crystal; symmetry; functional; remark; atomic volume [Å^3/atom]; experiment
Ag2CdSnTe3Se; Cm; PET-OMat-S+D3(BJ) (machine-learned potential); -; 31.7; -
Ti3Ir2CoIn2Al; Amm2; PBEsol; -; 15.5; -
Ru3Pt5 intermetallic; P4/mmm; PBEsol; -; 14.4; -
Ni5Hg; Cmmm; HSE06; doubtful: the cell isn't fully relaxed; 13.4; -
Al6N5P; R3; PET-OMat-S+D3(BJ) (machine-learned potential); -; 11.7; -
ordered In0.3Ga0.5Al0.2P0.6As0.4; C2; HSE06; -; 22.9; -
BaAg2Ga3 intermetallic; P6/mmm; PBEsol; -; 20.8; -
BaSr2LaIn4 intermetallic; I4/mmm; PBEsol; -; 32.5; -
La3NPBi; P21/m; PBEsol; -; 29.8; -
ordered Hg2NI0.5Cl0.5; P6_3/mmc; PET-OMat-S (machine-learned potential); -; 28.8; -
Ti5Ru4Cu intermetallic; P4/m; PBEsol; -; 14.1; -
NbCu2; P63/mmc; r2SCAN; -; 13.5; -
D019 Co3Pt; -; PBEsol; -; 11.7; -
lanthanum scandium ruthenium oxide LaScRu2O6; R3; PBEsol; -; 12.0; -
iridium phosphide IrP2; P2_1/c; r2SCAN; -; 15.3; -
cesium mercury phosphide Cs4HgP2; R-3m; HSE06; -; 45.7; -
Bi7SbP6Se2; Cm; PBEsol; -; 25.2; -
lanthanum yttrium scandium oxide La2YScO6; R3; MACE-MPA-0 (machine-learned potential); -; 15.4; -
NaCl-type ScP; -; LDA; -; 17.6; volume = 18.74 Å³/atom (diffraction)
Hf6MnZn5 intermetallic; Immm; PBEsol; -; 17.0; -
chalcopyrite AgInSe2; I-42d; HSE06; -; 28.3; volume = 27.00 Å³/atom (diffraction)
RbMo3Se3; P63/m; r2SCAN+D3(BJ); -; 23.6; -
palladium cobalt nickel germanide Pd4Co3NiGe4; I-42m; SevenNet-l3i5 (machine-learned potential); -; 14.0; -
In3GaAl2As2P4; Cm; PET-OMAD-S (machine-learned potential); -; 23.6; -